## C₂H₆N₄Se₂ (P2₁/c), external pressure of 1.5 GPa
HSE06+D3 results
longest H bond length in the first coordination shell: 1.029 Å
volume change: -7.718 %

## Heusler GaIr₂Mn
PBEsol+SOC results
magnetic moment per atom: 1.00 Bohr magnetons per atom

## Cd₆Cs₃Rb₃AsP₅ (P31m), uniaxial strain ε = -2.25% along [11̄00]
DFT-HSE06 results
volume: 31.8 Å^3/atom

## rubidium chloride (R3m)
DFT (LDA) results
volume: 32.3 Å^3/atom
measured: RbCl (Fm-3m): volume 35.60 Å³/atom (diffraction)

## Sc4FePd2Zn (R-3m)
PET-OMat-S (machine-learned potential) results
remark: without LO-TO splitting
top zone-centre optical mode: 246 cm⁻¹

## FeRb₃O₄ (I4/mmm), constrained to the K₃FeO₄ lattice
DFT (LDA) results
magnetic moment per atom: 0.56 Bohr magnetons per atom

## Ru₆MnTa (P4/mmm)
MACE-MPA-0 (machine-learned potential) results
arithmetic mean of the Voigt and Reuss shear moduli: 119.8 GPa
VRH Young's modulus: 311.7 GPa
C11: 439.7 GPa
C12: 140.0 GPa
C13: 207.1 GPa
C33: 363.1 GPa

## In₂AuNi₂Cu (Cmmm), uniaxial strain ε = +3% along [001]
DFT-r2SCAN results
near-Fermi-level density of states (DOS, window half-width ≈ 0.2 eV): 0.588 states/eV per atom
ΔE vs. the undeformed cell: 7.273 meV atom⁻¹
uniaxial stress (tension positive): 4.604 GPa

## Mo₄Cr₂Ta₃ (P3̄m1), uniaxial strain ε = +1.5% along [11̄00]
DFT-PBEsol results
volume: 15.2 Å^3/atom

## PdIn5 (P4/mmm), +1.5% uniaxial strain along [110]
DFT (LDA) results
near-Fermi-level density of states (DOS, window half-width ≈ 0.2 eV): 0.362 states/eV per atom
ΔE vs. the undeformed cell: 0.744 meV atom⁻¹
uniaxial stress (tension positive): 0.660 GPa

## La3Ga5SnO14 (P321)
DFT-HSE06 results
lattice parameter a: 8.281 Å
c-axis lattice parameter: 5.163 Å
theoretical density: 6.000 g/cm³
average nearest-neighbor distance: 1.925 Å
minimum first-shell distance around Ga: 1.804 Å
longest Ga bond length in the first coordination shell: 1.868 Å
measured: a = 8.251, c = 5.146 Å (structure refinement)

## CoPd4In3 (P2/m), +0.8% biaxial strain in the (001) plane
HSE12 results
near-Fermi-level density of states (DOS, window half-width ≈ 0.4 eV): 0.248 states/eV per atom
largest atomic spin magnetic moment: 2.002 μB

## AlO (Imm2), -1% biaxial strain in the (010) plane
PET-OMAD-S+D3(BJ) (machine-learned potential) results
volume: 14.3 Å^3/atom

## MgSr₂BaTe₄ (P2/m)
DFT-PBEsol results
bulk modulus K: 37 GPa

## GaAlZr₁₂O₂ (R3̄), +1.5% equibiaxial strain in (0001)
DFT-r2SCAN results
εzz (z normal to the (0001) plane): -1.019 %

## SbCr₂AlO₆ (R3)
DFT-r2SCAN results
conduction-band effective mass: 1.68 m_e

## Ta3TiC4 (Pm-3m)
DFT-r2SCAN results
near-Fermi-level density of states (DOS, window half-width ≈ 0.2 eV): 0.290 states/eV per atom

## Sb₂S₂Se (R3̄m)
rev-vdW-DF2 results
C13: 20.89 GPa
C33: 39.40 GPa
C44: 24.22 GPa
ν (Hill average): 0.238

## NiPbH6 (R-3m)
DFT-HSE06 results
calculated band-gap energy: 3.14 eV

## A15 RhCr₃, -1% equibiaxial strain in (001)
DFT-PBEsol results
volume: 11.8 Å^3/atom

## ZnSi2O5 (C2/c)
MACE-MPA-0 (machine-learned potential) results
remark: without LO-TO splitting
top zone-centre optical mode: 997 cm⁻¹

## Ni₂ScSi₃ (I4/mmm)
MS1 results
near-Fermi-level density of states (DOS, window half-width ≈ 0.4 eV): 0.448 states/eV per atom

## caesium bismuth telluride (C2/m), +2% equibiaxial strain in (100)
rMS-RPBEl results
calculated band-gap energy: 0.47 eV
measured: unstrained CsBi4Te6 (C2/m): band gap 0.08 eV (approximate)

## BaVMnP2 (C2)
DFT-PBEsol results
volume: 18.5 Å^3/atom

## Sb₈Se₉ (R3̄m), +2% equibiaxial strain in (0001)
r2SCAN+D3(BJ) results
volume: 27.9 Å^3/atom

## PbCd2S3 (C2/c), on the lattice of PbCd2Se3
DFT-r2SCAN results
average nearest-neighbor distance: 2.796 Å
⟨d⟩ from the S site to its 6 NNs: 2.932 Å

## Al₄Sc₂InN₇ (R3m)
DFT-HSE06 results
calculated Eg (direct): 2.686 eV

## Al₄NiRhRu₂ (P4mm)
mBEEF results
ΔHf: -0.96 eV per atom

## Zr₃Pb₂CaO₉ (Cmmm), external pressure of 4.5 GPa
DFT-HSE06 results
volume: 13.8 Å^3/atom

## Rh₃Mn₂Sb (P3̄m1), -3% equibiaxial strain in (0001)
DFT-r2SCAN results
volume: 14.5 Å^3/atom

## Mo3Ru4Zn (R-3m)
DFT-r2SCAN results
theoretical density: 10.95 g/cm³
average nearest-neighbor distance: 2.596 Å
lattice parameter a: 4.303 Å
c-axis lattice parameter: 21.50 Å
average first-shell bond length around the Mo site: 2.800 Å

## GaCu₂Sr₂Ge₃ (Amm2)
DFT-PBEsol results
ΔHf: -0.44 eV per atom